Computed values

Task: estimate the AM05 result for monoclinic Na2LuScSeS3 (Pm).
Answer: V/N 21 Å³/atom

Task: estimate the HISS result for orthorhombic MnW3B8 (Fmmm) (remark: not the ground state).
Answer: V/N 9 Å³/atom

Q: What does SOGGA give for monoclinic Al5AsSb4 (Cm)?
A: The V/N is 28 Å³/atom.

Q: What does MS0 give for tetragonal ScZr4Cu (P4/mmm)?
A: The V/N is 21 Å³/atom.

Task: estimate the r2SCAN meta-GGA result for tetragonal BaMnGe (P4/nmm) (remark: doubtful: this method may have relaxed the cell to another structure than the given one).
Answer: V/N 32 Å³/atom
In experiments on it, the volume is 26.93 Å³/atom (diffraction).

Task: estimate the DFT (PBEsol) result for NaBaAgGeSe4 (I-4).
Answer: V/N 27 Å³/atom

Q: What does r2SCAN meta-GGA give for monoclinic Sc4TiVCo6 (C2/m) (remark: doubtful)?
A: The V/N is 15 Å³/atom.

Q: What does r2SCAN+rVV10 give for KTlO (R-3m)?
A: The V/N is 22 Å³/atom.
When KTlO (C2/m) is measured, the volume is 23.41 Å³/atom (diffraction).